{"compound": "barium hexafluorosilicate (BaSiF6)", "space_group": "Fm-3m", "method": "LDA", "bulk modulus [GPa]": 56}
{"compound": "hexagonal close-packed rhodium", "expt.": "Rh (Fm-3m): bulk modulus = 270 GPa", "method": "PBEsol", "bulk modulus [GPa]": 295}
{"compound": "In2LuAlSe4S2", "space_group": "P1", "method": "PBEsol", "bulk modulus [GPa]": 72}
{"compound": "BaCaCu4In2", "space_group": "Pmm2", "method": "PBEsol", "bulk modulus [GPa]": 53}
{"compound": "Ti2CuGe", "space_group": "P4/mmm", "method": "HSE12s", "bulk modulus [GPa]": 138}
{"compound": "CaMg2NSb", "space_group": "P4/mmm", "method": "PBEsol", "bulk modulus [GPa]": 73}
{"compound": "BaPdS2O6", "space_group": "C2/c", "method": "PBEsol", "bulk modulus [GPa]": 39}
{"compound": "YHfN2", "space_group": "R-3m", "method": "PBEsol", "bulk modulus [GPa]": 225}
{"compound": "TiNb4", "space_group": "C2/m", "method": "PET-OMat-S (machine-learned potential)", "bulk modulus [GPa]": 153}
{"compound": "Sc4Cu3Ag", "space_group": "Im-3m", "method": "LDA", "bulk modulus [GPa]": 107}
{"compound": "La4Ge2Br3Cl", "space_group": "Cm", "method": "PET-MAD-S 1.6+D3(BJ) (machine-learned potential)", "bulk modulus [GPa]": 26}
{"compound": "LaInSe2", "space_group": "R3m", "method": "PBEsol", "bulk modulus [GPa]": 36}
{"compound": "LaPdSb", "space_group": "F-43m", "method": "PET-OMat-S (machine-learned potential)", "bulk modulus [GPa]": 75}
{"compound": "GeSnSeTe", "space_group": "R-3m", "method": "PBEsol", "bulk modulus [GPa]": 56}
{"compound": "MgHf2Zn", "space_group": "P4mm", "method": "PBEsol", "bulk modulus [GPa]": 84}
{"compound": "Y2CuAgC", "space_group": "P4/mmm", "method": "HSE06", "bulk modulus [GPa]": 92}